formula, space group, system, method, remark, calculated minimum direct energy gap [eV], observed
(10-10)-oriented trigonal Sn3STe2 surface, #164, 15.0 Å film, DFT (PBEsol), doubtful: the gap is so narrow that the bands may be crossed or inverted, 0.081, -
C, Fd-3m, "(111) surface, 16.4 Å film, hydrogen-capped", DFT (PBE), doubtful, 4.995, "bulk C (diamond, Fd-3m): smallest direct gap = 7.3 eV (298 K)"
HfSn2S5Se, Cm, "sheet, 1 layer", rev-vdW-DF2, -, 0.967, -
Ga2O3, -, "thin (100)-oriented layer, about 12 Å thick", GLLB-SC, -, 4.625, -
HfO2, Pca21, "(100) surface, 5.2 Å film", HSE06@PBE, -, 5.937, bulk HfO2 (phase not stated): smallest direct gap = 5.9 eV
(100)-oriented monoclinic ZrO2 surface, -, 15.2 Å film, PBE0@PBE, -, 6.078, "bulk ZrO2 (monoclinic, P21/c): smallest direct gap = 5.3 eV (electron energy loss spectroscopy)"
(11-20)-oriented trigonal Zn3MgO4 surface, #156, 6.6 Å film, HSE06@PBE, -, 3.479, "Zn3MgO4 (alloy, P63mc): band gap = 3.83 eV (film, optical absorption)"
GeSi3, R3m, "(11-20) surface, 11.6 Å film, hydrogen-capped", HSE06@PBE, -, 1.545, -